DFT results

InGaS3 [R-3], -0.75% uniaxial strain along [0001]
functional: HSE06@PBE
calculated smallest direct gap: 1.326 eV
measured: unstrained InGaS3 (P61): band gap = 2.73 eV (imaging spectroscopic ellipsometry)

Al2Sc3N5 [C2/m]
functional: DFT (PBEsol)
mean distance from the Al site to its 6 nearest neighbours: 2.126 Å

YScAlN3 (yttrium scandium aluminum nitride) [P3m1, No. 156]
functional: r2SCAN meta-GGA
remark: without LO-TO splitting
highest zone-center phonon frequency: 681 cm⁻¹

Sr2ZrRuO6 [P4/mmm]
functional: DFT (PBE)
remark: not the ground state
net magnetic moment: 0.14 μB per atom